Computed values

SnCSi₂O₈ (No. 156), at p = 6 GPa | PET-OMat-S (machine-learned potential) | average volume per atom: 17 Å³/atom
InGaZnO4 (R3m), -1% uniaxial strain along [0001] | DFT-PBEsol | E_strain: 0.698 meV per atom | applied uniaxial stress (σ > 0 for tension): -1.756 GPa
PbTiS₂Se₂ (No. 156) | rev-vdW-DF2 | cell parameter a: 3.684 Å | lattice parameter c: 11.86 Å | density: 5.682 g/cm³ | average nearest-neighbour interatomic distance: 2.615 Å | shortest Ti–X distance (X in the first shell): 2.463 Å | maximum distance from Ti to its first-shell neighbors: 2.623 Å
Al4PAs3 (R3m), -1.5% biaxial strain in the (0001) plane | DFT-r2SCAN | calculated energy band gap: 1.6 eV
GeBiSb₃Te₇ (No. 156), (0001) plane strained biaxially by -1.2% | rev-vdW-DF2 | average volume per atom: 32 Å³/atom
FeB-type HfSi (No. 62), +4.5% shear deformation between [001] and [010] | DFT-r2SCAN | N(E) within ~0.2 eV of EF: 0.199 states/eV per atom
Ga₂InScN₄ (No. 6), +4.5% strain along [100], no Poisson relaxation | DFT-HSE06 (remark: doubtful: the step to a band edge, which was taken from another method's bands, may not hold here) | calculated energy band gap: 2.2 eV
W₂Nb₂S₇Se (No. 6), [100] axis strained uniaxially by -2.4% | PBE+D3(BJ) | average volume per atom: 18 Å³/atom
ScInO₃ (No. 161) | DFT-PBE | total (electronic + ionic) dielectric constant: 18
EuH₂ (No. 136) | DFT-PBEsol | average volume per atom: 16 Å³/atom; vs experiment: EuH2 (Pnma): volume = 14.20 Å³/atom (diffraction)
Ni₈TmP₂ (No. 12) | DFT-PBE | enthalpy of formation: -0.5 eV atom⁻¹
BeZrSi (No. 194), under biaxial strain of +1.5% in the (101̄0) plane, other dimensions fixed | DFT-HSE06 | calculated energy band gap: 0.0 eV
ordered InP₀.₅As₀.₅ (No. 115), at p = 1 GPa | DFT (LDA) (remark: without LO-TO splitting) | top zone-centre optical mode: 313 1/cm
Re2Co21B6 (Fm-3m) | DFT-PBE | net magnetization: 0.6 μB/atom
Co2Au3 (R-3m) | MACE-MPA-0 (machine-learned potential) | bulk modulus B0: 151 GPa
Sb₄NCl (No. 156) | rev-vdW-DF2 | enthalpy of formation: 0.1 eV atom⁻¹
Hg2SeTe (P-4m2) | DFT-PBE | average volume per atom: 34 Å³/atom
LiFeF3 (Cmc21), +2.4% biaxial strain in the (001) plane | DFT (LDA) | cell parameter a: 2.783 Å | lattice parameter b: 15.17 Å | lattice parameter c: 4.743 Å | density: 3.973 g/cm³ | average nearest-neighbour interatomic distance: 1.924 Å | shortest F–X distance (X in the first shell): 1.860 Å
WPb₂TeO₈ (No. 82) | DFT-PBE | directionally averaged hole effective mass (harmonic mean): 1.507 m_0
WSTe, sheet, -1% biaxial strain in its plane | DFT-PBEsol | E_strain: 3.387 meV per atom | mean normal membrane stress (tension positive): -1.526 N/m
ScGaO₃ (No. 161), in the GaAlO₃ lattice | DFT (LDA) | calculated energy band gap: 5.2 eV
3R-MoSe2 (R3m) | GW (G0W0 from PBE) | calculated Eg^dir: 2.001 eV; vs experiment: MoSe2 (2H, P63/mmc): smallest direct gap = 1.69 eV (single crystal, 77 K, A exciton series limit, E perpendicular to c, exciton absorption series)
ordered ZnS₀.₅Se₀.₅ (No. 156) | DFT-PBE | softest optical mode frequency at q = 0 (negative if unstable): 60.75 1/cm
antiperovskite GaCr₃N (No. 221), (001) plane strained biaxially by -1% | DFT-PBEsol | density: 7.495 g/cm³ | average nearest-neighbour interatomic distance: 2.031 Å | shortest N–X distance (X in the first shell): 1.870 Å | maximum distance from N to its first-shell neighbors: 1.899 Å | lattice strain Δd/d0 of the (001) planes: 0.532 %
TlSr (No. 221), under biaxial strain of +2.4% in the (001) plane, other dimensions fixed | DFT-r2SCAN | N(E) within ~0.2 eV of EF: 0.543 states/eV per atom | mean magnitude of the group velocity on the Fermi surface: 8.597 10⁵ m/s | E_strain: 8.228 meV per atom | average of the two in-plane principal stresses (tension taken as positive): 1.518 GPa
VMo₃S₈ (No. 187) | PBE+D3(BJ) | enthalpy of formation: -1.0 eV atom⁻¹
TiIn₂MgN₄ (No. 187) | DFT-PBEsol | average volume per atom: 13 Å³/atom
AlIn₂N₃ (No. 164) | DFT-PBE | directionally averaged hole effective mass (harmonic mean): 0.648 m_0
ordered Ta₀.₅Nb₀.₅C (No. 164) | PBE+SOC | calculated energy band gap: 0.0 eV
CoMoSi (No. 189), +1.5% strain along [112̄0], no Poisson relaxation | WC | N(E) within ~0.2 eV of EF: 1.116 states/eV per atom
K2CoNiF6 (P4/mmm) | DFT (LDA) (remark: doubtful: it includes the strain energy of another functional's geometry) | enthalpy of formation: -2.2 eV atom⁻¹
TiSiO₄ (No. 82), under biaxial strain of +1% in the (110) plane, other dimensions fixed | DFT-PBE (remark: doubtful: differences from other cells or methods may come from unequal k-meshes, smearings or other settings) | CBM effective mass: 4.09 m_0